Q: What does PBEsol give for Sn3Pb6Si in R3m?
A: The mean atomic volume is 36.9 A^3/atom.

Task: estimate the r2SCAN result for Cd3SnTe4 in I4/mmm.
Answer: mean atomic volume 29.0 A^3/atom

Experimentally, InAs (F-43m) has a volume of 27.79 Å³/atom (diffraction).
Q: What does RPBE give for wurtzite InAs in P63mc?
A: The mean atomic volume is 30.4 A^3/atom.

Q: What does PET-OMAD-S (machine-learned potential) give for ordered PtPdGe0.5Si1.5 in Pm ((001) biaxial strain, ε = -1%)?
A: The mean atomic volume is 14.9 A^3/atom.